First-principles data

- Li$_{6}$Mn$_{2}$N$_{2}$OS (#7): HSE06 hybrid DFT computed bandgap 1.98 eV
- Ga$_{2}$O$_{7}$Ru (#14): r2SCAN+rVV10 magnetization M 0.00 μ_B/atom
- In$_{4}$PbTe$_{3}$ (#140): r2SCAN+rVV10 volumetric mass density 7.13 g/cm3, E$_{hull}$ (compound itself excluded from the hull) 71 meV atom⁻¹, cohesive energy 2.92 eV per atom, N(E$_{F}$) 0.06 per eV per atom
- Cr$_{6}$Ge$_{5}$SnTi$_{6}$ (#189), double counting: fixed, bands: r2scan, kelvin: 600: r2SCAN+DMFT at 600 K with a fixed double counting, paramagnetic DMFT spectral gap in the paramagnetic state 0.0 eV, maximum persistent local moment μ$_{loc}$ (one Cartesian component, paramagnetic DMFT) 1.48 μB, largest unscreened (instantaneous) local moment along one axis within DMFT 2.48 μB
- B$_{2}$O$_{3}$ (#145): r2SCANh volume per atom 7.3 Å³/atom [experimental value: B2O3 (P3121): volume 9.05 Å³/atom (diffraction)]
- Co$_{2}$MnO$_{3}$ (#44): r2SCAN+U spin-spiral stabilization energy relative to the most stable collinear configuration 0.9 meV per magnetic atom, spin-spiral rotation angle per unit length 211 ° per nm, real-space periodicity of the spiral magnetic order 17 Å, deviation from collinearity of the nearest mutually rotated spins in the spin spiral 69 deg
- Al$_{5}$PSr$_{3}$ (#44): r2SCAN meta-GGA magnetization M 0.00 μ_B/atom
- Mn5CP2 (No. 62), non-spin-polarized: r2SCAN+rVV10 volume per atom 10.2 Å³/atom
- YNiZn4 (P-6m2): r2SCAN meta-GGA volume per atom 15.8 Å³/atom
- Ti4CN (P21/c): r2SCAN meta-GGA volume per atom 12.7 Å³/atom
- Ti3P-type SiTa$_{3}$: r2SCAN meta-GGA volumetric mass density 14.12 g/cm3, E$_{hull}$ (compound itself excluded from the hull) -22 meV atom⁻¹, cohesive energy 7.62 eV per atom, N(E$_{F}$) 0.49 per eV per atom [experimental value: density 14.11 g/cm³ (PTi3 type)]
- GeO$_{5}$Ti$_{2}$ (#147): r2SCAN+U volume per atom 12.9 Å³/atom
- AlFeO$_{6}$Sc$_{2}$ (#187), (10$\bar{1}$0) surface: r2SCAN+U surface energy per unit area 1.26 J/m2
- Ba3RhSe5 (P21/c): r2SCAN meta-GGA N(E$_{F}$) 0.15 per eV per atom
- Cu$_{2}$LiNdO$_{4}$ (#131): a test of r2SCAN's magnetic order (no splitting calculated) average altermagnetic spin splitting (HSE06) 0.000 eV
- CuO$_{3}$Y (#62): SCAN volume per atom 11.2 Å³/atom
- Be$_{3}$P$_{2}$ (#194): r2SCAN meta-GGA volumetric mass density 2.16 g/cm3, E$_{hull}$ (compound itself excluded from the hull) 92 meV atom⁻¹, cohesive energy 3.87 eV per atom [experimental value: Be3P2 (α, Ia-3): density 2.25 g/cm³]
- Sb$_{3}$Si$_{2}$ (#15): r2SCAN+rVV10 computed bandgap 0.00 eV
- B$_{2}$FeW$_{2}$ (#71): r2SCAN meta-GGA (remark: the magnetic order is undecided) largest local moment 1.61 μB, spontaneous magnetization 0.00 T, magnitude of the spin polarization at the Fermi level 0.00 %, ferromagnetic stabilization energy relative to the lowest competing magnetic order -2 meV per magnetic atom
- HfN (#166): r2SCAN meta-GGA shear modulus 176 GPa, Young's modulus 435 GPa [experimental value: HfN (NaCl type, Fm-3m): Young's modulus 464 GPa; HfN (rock salt, Fm-3m): shear modulus 174 GPa]
- MnFe3Rh4O12 (P-6m2): r2SCAN+U volume per atom 10.7 Å³/atom
- AlCoO$_{3}$ (#161): r2SCAN meta-GGA magnetization M 0.00 μ_B/atom
- GaMoO$_{2}$ (#11): r2SCAN meta-GGA volume per atom 11.9 Å³/atom
- F$_{2}$INa$_{15}$O$_{18}$Sn$_{4}$ (#3), start: HSE06: G0W0@HSE06 minimum direct G0W0 band gap (HSE06 starting point) 3.54 eV, difference between the lowest direct and fundamental band gaps (E$_{dir}$ − E$_{g}$) from G₀W₀ on top of HSE06 0.00 eV
- B$_{3}$Co$_{3}$FeNi$_{3}$ (#186): DFT (PBEsol) volumetric mass density 8.27 g/cm3, E$_{hull}$ (compound itself excluded from the hull) 54 meV atom⁻¹, N(E$_{F}$) 0.64 per eV per atom
- Cr$_{7}$MnSi$_{16}$ (#123): r2SCAN meta-GGA shear modulus 184.4 GPa, Young's modulus 429 GPa
- O$_{3}$Sr$_{4}$ (#166): r2SCAN meta-GGA magnetization M 0.00 μ_B/atom
- Ge$_{3}$MgMn$_{4}$ (#62): r2SCAN meta-GGA magnetization M 0.00 μ_B/atom
- RhTa$_{2}$Zn (#123): r2SCAN meta-GGA volumetric mass density 13.92 g/cm3, E$_{hull}$ (compound itself excluded from the hull) 29 meV atom⁻¹, cohesive energy 6.07 eV per atom, N(E$_{F}$) 0.47 per eV per atom
- Mn$_{3}$O$_{4}$Zn (#121), transition: Néel: HSE06 fit to orders Curie-Weiss temperature from HSE06 energy mapping -865 K
- AuNNiO$_{5}$ (#176): r2SCAN+rVV10 magnetization M 0.00 μ_B/atom
- Fe$_{6}$TaZr$_{2}$ (#166): r2SCAN meta-GGA shear modulus 89 GPa, Young's modulus 223 GPa